[DFT-r2SCAN] ScTiPdPt in F-43m: interband ε2 (3 eV) = 6.3, interband ε2 (5 eV) = 13
[DFT-r2SCAN] LaPd₃Sb₂ in C2/m: plasma frequency = 2.63 eV, rms Fermi velocity = 3.77 ×10⁵ m/s, resistivity times mean free path = 28.9 ×10⁻¹⁶ Ω m², lowest plasma frequency = 1.91 eV, highest plasma frequency = 3.30 eV, resistivity times mean free path along best axis = 19.4 ×10⁻¹⁶ Ω m²
[DFT-r2SCAN] Mg₃Ru₂ in P4₁32: volume = 16.5 Å³ per atom [expt.: volume 16.63 Å³/atom (diffraction)]
[DFT-r2SCAN] Ta₅Ru in C2/m: elastic constant (C11) = 334 GPa, elastic constant (C12) = 179 GPa, elastic constant (C13) = 152 GPa, elastic constant (C22) = 339 GPa, elastic constant (C23) = 170 GPa, elastic constant (C33) = 350 GPa
[DFT-r2SCAN] GaIrO4 in P21/c, 193Ir Mössbauer spectrum: isomer shift against Ir metal (Ir) = -0.10 mm/s
[DFT-r2SCAN] La₆FeSn₂ in Fm-3m: volume = 30.9 Å³ per atom
[DFT-r2SCAN] CrMn₂Zn in Fm-3m: nearest neighbours (Cr–Mn) = 2.64 Å, nearest neighbours (Mn–Zn) = 2.64 Å
[DFT-r2SCAN] Zr₂Pt₂Au in P4/mbm: reflectance (450 nm) = 47 %, reflectance (550 nm) = 44 %, reflectance (633 nm) = 48 %, reflectance (650 nm) = 50 %
[r²SCAN+rVV10] Y₅Cu₂Te₂ in Cmce: electrons per atom (filled shells, Y 4d) = 2.2, band centre from the Fermi level (filled shells, Y 4d) = -1.94 eV, electrons per atom (filled shells, Cu 3d) = 9.6, band centre from the Fermi level (filled shells, Cu 3d) = -3.21 eV, electrons per atom (filled shells, Te 5s) = 1.6, band centre from the Fermi level (filled shells, Te 5s) = -12.41 eV
[DFT-r2SCAN] ZrTi₃N in Pm-3m: mean Bader charge (Zr) = -0.08 e, mean Bader charge (Ti) = 0.71 e, mean Bader charge (N) = -2.03 e
[r²SCAN+U] CrHfTaO₆ in P4₂nm: field gradient Vzz (Cr) = 0.52 ×10²¹ V/m², field gradient's asymmetry (Cr) = 0.76, quadrupole coupling size (Cr) = 1.89 MHz, highest NQR line (Cr) = 1.03 MHz, field gradient Vzz (Hf) = 16.0 ×10²¹ V/m², field gradient's asymmetry (Hf) = 0.44
[DFT-r2SCAN] AlB2-type ThAl₂: electrons per atom (filled shells, Th 6d) = 3.0, band centre from the Fermi level (filled shells, Th 6d) = -1.95 eV, electrons per atom (filled shells, Th 5f) = 0.3, band centre from the Fermi level (filled shells, Th 5f) = -1.58 eV, electrons per atom (filled shells, Al 3p) = 2.2, band centre from the Fermi level (filled shells, Al 3p) = -2.48 eV
[DFT-r2SCAN] Yb₂InGe₂ in P4/mbm: electrons per atom (filled shells, In 5p) = 1.9, band centre from the Fermi level (filled shells, In 5p) = -2.97 eV, electrons per atom (filled shells, Ge 4s) = 1.2, band centre from the Fermi level (filled shells, Ge 4s) = -8.62 eV, electrons per atom (filled shells, Ge 4p) = 2.8, band centre from the Fermi level (filled shells, Ge 4p) = -2.70 eV
[r²SCAN+rVV10] NaMgBi in P4/nmm: electron mass (in the ab plane) = 0.069 m_e, electron mass (along c) = 0.093 m_e
[DFT-r2SCAN] TaNi₆Al in P4/mmm: states at Fermi level with spin-orbit coupling = 0.13 per eV per atom, cohesive energy with spin-orbit coupling = 5.23 eV/atom
[DFT-HSE06] Mg₃CdBr₈ in R-3m: theoretical band gap = 4.47 eV
[DFT-r2SCAN] Pt₇GaGe₂ in I4/mmm: unscreened plasma energy of free electrons = 4.11 eV, least unscreened plasma energy over polarisations = 3.96 eV, lowest plasmon = 19.90 eV, plasmonic quality −ε1/ε2 at 633 nm = 0.01, sunlight absorbed by an opaque piece = 39 %, daylight through a 10 nm film = 17 %
[DFT-r2SCAN] Zn₂Ta₂O₇ in C2/m: mean electron effective mass = 1.30 electron masses
[DFT-r2SCAN] Ag6Au2Zn in C2/m: volume = 17.1 Å³ per atom
[DFT-r2SCAN] Ca₂InSbO₆ in C2/m: bulk modulus = 159 GPa
[r²SCAN+U] NaTiF₄ in Pbcn: bulk modulus = 53 GPa
[r²SCAN shifted to the HSE06 gap + spin-orbit coupling] Ca6N3IF2 in P-3m1: refractive index at 589 nm (across c) = 2.23, refractive index at 589 nm (along c) = 2.27
[DFT-r2SCAN] Ca3Cd2Ga in P-3m1: field gradient Vzz (Cd) = -0.97 ×10²¹ V/m², field gradient's asymmetry (Cd) = 0.00, field gradient Vzz (Ga) = 1.02 ×10²¹ V/m², field gradient's asymmetry (Ga) = 0.00, quadrupole coupling size (Ga) = 4.23 MHz, highest NQR line (Ga) = 2.12 MHz
[DFT-r2SCAN] Zr5Sn3S in P63/mcm: elastic constant (C11) = 236 GPa, elastic constant (C12) = 82.1 GPa, elastic constant (C13) = 62.6 GPa, elastic constant (C33) = 209 GPa, elastic constant (C44) = 71.9 GPa
[DFT-r2SCAN] FrReF₆ in R-3m: theoretical least direct gap = 0.41 eV, theoretical band gap with spin-orbit coupling = 0.39 eV
[DFT-r2SCAN] LuHS in P-6m2: volume = 14.0 Å³ per atom
[DFT-r2SCAN] ZrCoCuAl in F-43m: volume = 14.7 Å³ per atom
[r²SCAN+U] Cr4O3F9 in P1: nearest neighbours (Cr–O) = 1.64 Å, nearest neighbours (Cr–F) = 1.87 Å
[DFT-r2SCAN] MnNi₅Al₄ in P4/mmm: magnetisation = 0.47 T, spin polarisation at Fermi level = -19 %
[r²SCAN+rVV10] RhIrTe₄ in P2/m: elastic constant (C44) = 29.6 GPa, elastic constant (C55) = 25.2 GPa, elastic constant (C66) = 25.0 GPa, elastic constant (C15) = 0.5 GPa, elastic constant (C25) = -11.2 GPa, elastic constant (C35) = 12.1 GPa
[DFT-r2SCAN] ZrAgB in P-3m1: absorption of a small sphere in water (400 to 700 nm) = 20 μm²/μm³, absorption of a small sphere in water (700 to 1350 nm) = 4.5 μm²/μm³
[DFT-r2SCAN] Y6C2Te3Se in C2/m: volume = 23.9 Å³ per atom